Computed values

crystal, space group, case, method, remark, result, measured
Mg2AlBiO6, No. 146, "biaxial ε∥ = +1.6%, (0001) plane", vdW-DF2, -, calculated lowest direct bandgap 1.867 eV, -
Zr3Ir2Cu, No. 65, -1.5% strain applied along the [001] axis, MGGAC, -, electronic density of states near the Fermi level (within about 0.2 eV) 0.586 states/eV per atom, -
ordered In0.5Al0.5Se, No. 122, under 2 GPa, r2SCAN, -, atomic volume 26 A^3/atom, -
α-CdIn2Se4, -, at the lattice parameters of MgIn2Se4, PET-OMat-S (machine-learned potential), -, single-crystal elastic constant C44 19.55 GPa; ν_VRH 0.301; polycrystalline longitudinal elastic wave velocity vl 3.117 km/s; aggregate shear-wave velocity VS 1.663 km/s; Debye temperature from elastic wave velocities 178.9 K, -
P4SO6, P21/c, -, r²SCAN+D3(BJ), -, calculated lowest direct bandgap 3.929 eV, -
GaAl4BP6, No. 8, "ε = +3% along [010], all other strain components zero", MACE-MPA-0 (machine-learned potential), -, strain energy per atom 7.562 meV/atom; uniaxial stress (tension positive) 4.056 GPa, -
MnCr2SiSe6, R3, -2% biaxial strain in the (0001) plane, LDA, -, electronic density of states near the Fermi level (within about 0.2 eV) 0.394 states/eV per atom; spin polarization P close to the Fermi level 27.92 %; largest single-site spin moment (m_max) 4.132 μ_B, -
Hf2OsAl3, P63/mmc, -, r2SCAN, -, electronic density of states near the Fermi level (within about 0.4 eV) 0.575 states/eV per atom; modulus of rigidity (Hill average) 105.8 GPa; isotropic Young's modulus in the Voigt–Reuss–Hill (VRH) scheme 261.7 GPa; single-crystal elastic constant C11 283.7 GPa; single-crystal elastic constant C12 104.3 GPa; single-crystal elastic constant C13 99.10 GPa, -
SnCd3SSe3, No. 107, at the lattice parameters of SnGe3SSe3, HSE06, -, electronic density of states near the Fermi level (within about 0.2 eV) 0.096 states/eV per atom, -
Ta4CoCu3Al4, No. 38, under 10 GPa, r2SCAN, -, atomic volume 14 A^3/atom, -
AlBiS, No. 36, -, r2SCAN, -, electronic density of states near the Fermi level (within about 0.2 eV) 0.134 states/eV per atom, -
Cu2HgSnS3Se, No. 8, -, PBEsol, -, heat of formation -0.3 eV atom⁻¹, -
YCo2Ga2, No. 139, -, r2SCAN, -, heat of formation -0.4 eV atom⁻¹, -
ScTiRu, No. 47, -, PET-OMat-S (machine-learned potential), without LO-TO splitting, highest optical phonon frequency at Γ 318 1/cm, -
MnFeCo2Pt4, No. 25, -, SevenNet-0 (machine-learned potential), -, lowest ω_opt(Γ) (< 0 if imaginary) 49.58 1/cm, -
Si2GeO6, C222, -, MACE-MPA-0 (machine-learned potential), -, heat of formation -2.6 eV atom⁻¹, -
Hf8Ir4As3P, Cm, -, LDA, -, calculated energy gap 0.0 eV, -
stannite Cu2CdSnTe4, -, "+2.4% equibiaxial strain in (110), other strain components zero", r2SCAN, -, average nearest-neighbor distance 2.685 angstrom; distance from tellurium to the closest atom in its first coordination shell 2.621 angstrom; longest Te bond length in the first coordination shell 2.895 angstrom, -
Li5Ir6Al, No. 71, -, PBEsol, -, atomic volume 12 A^3/atom, -
FeO2Br, No. 12, at the lattice parameters of FeO2I, PBEsol+DMFT, -, largest long-lived d-shell local moment in the paramagnetic state 4.796 μ_B; maximum short-time (τ = 0) d-shell moment 4.816 μ_B, -
C14H12CoN2O10, No. 2, under 8 GPa, HSE06, -, calculated energy gap 0.0 eV, -
TiCo2Sn, No. 123, "biaxial ε∥ = -0.5%, (001) plane", LDA, -, electronic density of states near the Fermi level (within about 0.2 eV) 0.972 states/eV per atom; mean Fermi speed 1.864 10⁵ m/s; spin polarization P close to the Fermi level -22.97 %; largest single-site spin moment (m_max) 0.618 μ_B, "unstrained TiCo2Sn (Fm-3m): ordered moment 1.03 μB (for Co, Moment per Co)"
Sn2CdZnSe4, I-42m, -, r2SCAN, -, average electron effective mass 0.30 m_0, -
CsHg2AlTe4, No. 23, -, TM, -, heat of formation -0.4 eV atom⁻¹, -
Ca5Bi2O2, No. 123, "biaxial ε∥ = +2.4%, (001) plane", SOGGA11, -, onset energy of strong light absorption (abs. coeff. 10/μm) 1.833 eV; reflectance at 589 nm 32.17 %; RI at 589 nm 3.395; extinction coefficient at 589 nm 0.839; RI at 193 nm 0.968; extinction coefficient at 193 nm 1.511, -
BaMgF2, No. 166, -, LDA, -, bulk modulus B0 57 GPa, -
HfTi2Pt4Sb4, No. 40, -, HSE06, -, heat of formation -1.0 eV atom⁻¹, -
Zn2Hg3S2Te3, No. 8, -, MACE-MPA-0 (machine-learned potential), -, atomic volume 30 A^3/atom, -
AgCuAl2S4, No. 121, "biaxial ε∥ = +1%, (001) plane", MS1, -, reciprocal of the direction-averaged inverse hole effective mass 0.794 m_0, -
VAu5Ag2, No. 139, -, PBEsol, -, magnetic moment per atom 0.3 μB/atom, -
Zr2TaNbGe2, No. 71, "biaxial ε∥ = -1.2%, (001) plane", PET-OMAD-S (machine-learned potential), -, atomic volume 18 A^3/atom, -
CaCu2Al, No. 166, -, r2SCAN, -, atomic volume 19 A^3/atom, -